Task: estimate the LDA result for a neutral O monovacancy (site 4 of 4) in Ge1 Hf3 O8 (P2/m, monoclinic) (24-atom simulation cell, with respect to the elemental phases) (remark: doubtful: it includes the strain energy of another functional's geometry).
Answer: formation enthalpy 7.7 eV

Q: What does PBEsol give for the (0001) surface of Fe6Co (R-3m) (11.3 Å film)?
A: The density of states N(E) averaged over approximately EF ± 0.2 eV is 1.031 states/eV per atom, the spin polarization around the Fermi energy is 19.30 % and the highest spin moment of any atom is 2.844 μB.

Q: What does PET-MAD-S 1.6 (machine-learned potential) give for Cd2 Ge1 Se4 (I-42m, tetragonal) (remark: without LO-TO splitting)?
A: The highest phonon wavenumber at q = 0 (without LO–TO splitting) is 274 1/cm.

Task: estimate the PBEsol result for the Mo-Ni compound MoNi5 (F-43m, cubic).
Answer: ΔEf 0.0 eV per atom

Task: estimate the r2SCAN+SOC result for the (100) facet of La-Ag-Ga compound La8AgGa2 (C2/m, monoclinic) (18.1 Å thick film) (remark: doubtful: it includes the strain energy of another functional's geometry).
Answer: surface formation energy 0.9 J/m^2

Q: What does HSE06 give for the (010) surface of Li2PtO3 (C2/m) (9.0 Å film)?
A: The calculated band gap is 0.7 eV.
Experimentally, bulk Li2PtO3 (C2/m) has a band gap of 2.3 eV (UV-visible reflectance).

Task: estimate the LDA (VWN) result for the Hf-Ta compound HfTa3 (P4/mmm, tetragonal).
Answer: calculated band gap 0.0 eV

Q: What does HISS give for Ca4Co3NiO4 (calcium cobalt nickel oxide) (Fmmm, orthorhombic)?
A: The highest spin moment of any atom is 1.441 μB.

Task: estimate the r2SCAN result for the (100) C1 Ge2 Mn2 Zr2 surface (I4/mmm, tetragonal) (5.7 Å thick film).
Answer: density of states N(E) averaged over approximately EF ± 0.2 eV 0.741 states/eV per atom, spin polarization around the Fermi energy -6.59 % and highest spin moment of any atom 3.719 μB

Task: estimate the r2SCAN result for neutral Pd on the Sc site in Sc-Pd-Cu-Ga compound ScPd4CuGa2 (P4/mmm, tetragonal) (32-atom simulation cell, with respect to the elemental phases).
Answer: formation enthalpy 1.4 eV

Task: estimate the r2SCAN result for the (100) Ag2 Se3 Si1 surface (Cmc2_1, orthorhombic) (12.0 Å thick film).
Answer: CBM depth below vacuum 4.1 eV

Task: estimate the N12 result for the (100) facet of BaCaTe4 (barium calcium telluride) (P4/nbm, tetragonal) (3.4 Å thick film).
Answer: CBM depth below vacuum 3.4 eV

Task: estimate the r2SCAN result for the (100) dittmarite-type KH2MnPO5 surface (5.7 Å thick film) (remark: not the ground state).
Answer: valence band maximum below the vacuum level 4.5 eV

Task: estimate the r2SCAN result for an Ag-on-Zn substitution (next to 5 Pd, 1 Ti and 8 Zn) in Ti-Pd-Zn compound TiPd2Zn3 (P4mm, tetragonal) (on 1 of 12 sublattice sites).
Answer: density of states N(E) averaged over approximately EF ± 0.4 eV 0.458 states/eV per atom, spin polarization around the Fermi energy 7.27 %, M_tot per cell 2.882 μB and highest spin moment of any atom 0.582 μB

Task: estimate the HSEsol result for the (100) surface of VGe2 (I4/mmm) (4.9 Å film).
Answer: density of states N(E) averaged over approximately EF ± 0.2 eV 0.500 states/eV per atom

Q: What does r2SCAN+rVV10 give for Bi substituting for Pb in PbClBr (Pnma) (1 in 8) (remark: doubtful: it relaxed to a cell whose proportions differ from the given one's by over 8%)?
A: The M_tot per cell is 1 μB and the highest spin moment of any atom is 0.404 μB.

Q: What does r2SCAN+rVV10 give for a neutral Cu monovacancy (site 1 of 2) in Cu3 Se2 Te2 V1 (Cmm2, orthorhombic) (32-atom simulation cell, with respect to the elemental phases) (remark: doubtful: it includes the strain energy of another functional's geometry)?
A: The formation enthalpy is 1.0 eV.

Q: What does optB88-vdW give for Y5GaGe3 (yttrium gallium germanide) (Cm, monoclinic) (remark: doubtful: it includes the strain energy of another functional's geometry)?
A: The ΔEf is -0.8 eV per atom.

Task: estimate the HSE12s result for the (10-10) surface of ZrCoC (P-62m) (10.3 Å film) (remark: doubtful: it includes the strain energy of another functional's geometry).
Answer: surface formation energy 2.3 J/m^2

Task: estimate the HSE06 result for a La-on-Sr substitution in Sr2Pd4InAs3 (strontium palladium indium arsenide) (C222, orthorhombic) (on 1 of 6 sublattice sites).
Answer: ΔE_sub -1.1 eV

Task: estimate the PET-OMat-S+D3(BJ) (machine-learned potential) result for a neutral Ni vacancy in HfZr2Ni4Bi4 (Fmm2) (33-atom cell, from the pure elements).
Answer: formation enthalpy 1.2 eV

Q: What does r2SCAN give for Mn substituting for Zn in zinc-blende ZnS (F-43m) (1 in 16)?
A: The ΔE_sub is -0.2 eV.

Q: What does PET-MAD-S 1.6 (machine-learned potential) give for the (11-20) facet of K4BeP2 (potassium beryllium phosphide) (R-3m, rhombohedral) (5.5 Å thick film)?
A: The surface formation energy is 0.3 J/m^2.

Task: estimate the WC result for the (100) facet of Ta-Pd compound TaPd (P4/nmm, tetragonal) (4.9 Å thick film).
Answer: density of states N(E) averaged over approximately EF ± 0.2 eV 0.933 states/eV per atom